DFT results

4H-SiC in P63mc by r2SCAN -> magnetic moment 0.00 μB per atom
Fe3B2 in P4/mbm, double counting: fixed, kelvin: 600 by PBEsol+DMFT at 600 K with a fixed double counting -> magnetic ions' share of the states at the poorer edge of the gap by DMFT, taken as 0 if there is no gap or a wide band sets it 0.0 %
BaCa6 in I4/mmm, #139 by r2SCAN -> formation energy 0.03 eV per atom
Ca3MnFe2O8 in Pmn21 by r2SCAN -> volume 11.6 Å³ per atom
Pt2Al in P-62m, #189 by r2SCAN -> density 15.33 g/cm³, energy above competing phases 128 meV/atom, cohesive energy 5.76 eV/atom, states at Fermi level 0.41 per eV per atom
Li3AgTe2 in Pn-3m, #224 by r2SCAN+rVV10 -> theoretical band gap 1.37 eV
Li2EuSn in Fm-3m by r2SCAN+rVV10 -> density 5.52 g/cm³, cohesive energy 2.85 eV/atom, states at Fermi level 0.196 per eV per atom
RbAuBr3 in C2/m by r2SCAN+rVV10 -> volume 32.4 Å³ per atom; vs lab value: volume = 33.93 Å³/atom (diffraction)